[LDA] beta-Si3N4 (P63/m): atomic volume = 10.3 Å3/atom [measured: volume = 10.39 Å³/atom (200 K, diffraction)]
[LDA] MgZnSnSiO6 (R3) (remark: doubtful: it includes the strain energy of another functional's geometry): enthalpy of formation = -2.42 eV/atom
[PBEsol] ZnMgHg2S4 (P3m1), P3m1-type order, 30% pairs of dissimilar atoms: relative energy taking the P3m1 atomic ordering with 40% unlike-species pairs as zero = 0.320 meV atom⁻¹
[PET-MAD-S 1.6 (machine-learned potential)] GePb2C2Sn (P3m1): compression modulus = 66 GPa